With HISS, we obtain for Mg2Hg2S3Se (R3m) a theoretical band gap of 1.51 eV. With r2SCAN meta-GGA, we obtain for Pb$_2$ScTaO$_6$ (#123) (remark: doubtful) a hole mass (harmonic mean over directions) of 0.520 m_e. Calculations on TaNi$_2$P$_2$ (#164) with WC yield a density of states within about 0.2 eV of the Fermi level of 0.547 states/eV per atom. Calculations on SrIrCoB$_2$ (#119) with r2SCAN meta-GGA yield a lattice constant a of 3.765 Å, a lattice constant c of 10.65 Å, a density of 7.932 g/cm³ and a mean distance to the nearest neighbour of 2.285 Å. Calculations on Pd$_2$AuIn (#123) with LAK (remark: doubtful) yield a mean Fermi velocity of 5.594 10⁵ m/s. Calculations on CsEuS2 (P63/mmc) with HSE06 hybrid DFT (remark: doubtful) yield a theoretical band gap of 1.18 eV. Calculations on TaW3CN3 (P3m1) with optB86b-vdW yield a density of states within about 0.2 eV of the Fermi level of 0.735 states/eV per atom. Calculations on BaSr$_3$Ca$_4$Sn$_4$ (#6) with GLLB-SC yield a hole mass (harmonic mean over directions) of 0.376 m_e. Calculations on Hf$_2$MoAu (#123) with PET-MAD-S 1.6 (machine-learned potential) yield an elastic constant C44 of 61.90 GPa, a Poisson's ratio (Hill average) of 0.322, a longitudinal speed of sound in a polycrystal of 3.855 km/s, a transverse speed of sound in a polycrystal of 1.975 km/s and an elastic Debye temperature of 248.0 K. With LDA (VWN), we obtain for WSTe (P-3m1) (+2.4% biaxial strain in the (0001) plane) (remark: doubtful: the gap is so narrow that the bands may be crossed or inverted) a theoretical band gap of 0.13 eV. Calculations on ilmenite-type MgSiO$_3$ (uniaxially strained by -1.5% along [1$\bar{1}$00]) with GGA-PBEsol yield a volume of 8.8 Å³ per atom. As measured, unstrained MgSiO3 (R-3) has a volume of 8.75 Å³/atom (diffraction). With r2SCAN meta-GGA, we obtain for AcInSe2 (P21/m) a formation energy of -1.62 eV per atom.